Calculated properties

titanium sulfide (TiS3) (space group P2_1/m), geometry: r2SCAN-rVV10 by LC-ωPBE => calculated least direct gap 5.81 eV; vs observed: band gap = 0.9 eV (77 K, photocurrent spectroscopy)